{"compound": "thortveitite-type scandium disilicate", "system": "temperature: 300", "measured": "thermal conductivity 9.3 W/(m K) (polycrystal, 295 K, steady-state thermoreflectance)", "method": "DFT-r2SCAN", "lattice thermal conductivity in its best direction at 300 K by the Boltzmann equation in r2SCAN [W/(m K)]": 11.36, "mean lattice thermal conductivity with one isotope of each element at 300 K by the Boltzmann equation in r2SCAN [W/(m K)]": 10.06, "share of the heat-carrying phonons' scattering that is by four-phonon collisions at 300 K by the Boltzmann equation in r2SCAN [%]": 14.3, "free path beyond which half of the heat is carried at 300 K by the Boltzmann equation in r2SCAN [nm]": 43.3, "lattice thermal conductivity along a at 300 K by the Boltzmann equation in r2SCAN [W/(m K)]": 9.94, "lattice thermal conductivity along b at 300 K by the Boltzmann equation in r2SCAN [W/(m K)]": 8.83}